According to DFT (PBEsol), orthorhombic FeBe3 (Pmmn) has a magnetic moment per atom of 0.00 μB per atom. According to DFT (r2SCAN), tetragonal CsBaFe4As4 (P4/mmm) has a magnetic moment per atom of 0.00 μB per atom. According to r2SCAN+rVV10, orthorhombic LaCuMgSeS2 (Cmcm) has a calculated band-gap energy of 1.37 eV. According to DFT (PBEsol), orthorhombic CuO (copper monoxide) (Cccm) has a V/N of 9.7 A^3/atom. As measured, CuO (C2/c) has a volume of 9.85 Å³/atom (diffraction). According to G0W0 with the Bethe-Salpeter equation (from r2SCAN), trigonal NaScP2Se6 (P-31c) has a calculated optical band gap (G0W0-BSE) of 3.11 eV, a G0W0-BSE energy of the first direct exciton of 3.12 eV and a calculated exciton binding energy Eb accounted for in the optical band gap of 0.48 eV. At the DFT (PBE) level, tetragonal Ho3O3Br2Cl (P4/nmm) shows a crystal density of 6.42 g/cm3 and an energy above the convex hull of competing phases of 19 meV atom⁻¹. At the r2SCAN+U level, ScUO3 (Pnma) shows a maximum local magnetic moment of 2.38 μB, a spontaneous magnetization of 0.00 T and an energy by which FM order is favored over the best competing order of -12 meV per magnetic atom. According to r2SCAN+D4, monoclinic Hg5O4I2 (C2/m) has a magnetic moment per atom of 0.00 μB per atom. At the r2SCAN+U+rVV10 level, triclinic MnMoO4·H2O (P-1) shows a V/N of 11.2 A^3/atom. According to DFT (r2SCAN), Li3CuCr8Se16 (P-4m2) has a ΔHf of -0.86 eV/atom. According to DFT (r2SCAN), cubic TiCoBe2 (F-43m) has a magnetic moment per atom of 0.00 μB per atom. According to DFT (r2SCAN), monoclinic YbYSc2O6 (P2_1/m) has a maximum local magnetic moment of 0.94 μB, a spontaneous magnetization of 0.10 T and an energy by which FM order is favored over the best competing order of 0.0 meV per magnetic atom.